Benchmark for C18H12Cl2N2O4 (P-1)

Volume. Calculations give 9.77 Å³/atom with r2SCAN+rVV10. In the lab it is 10.39 Å³/atom (293 K, diffraction).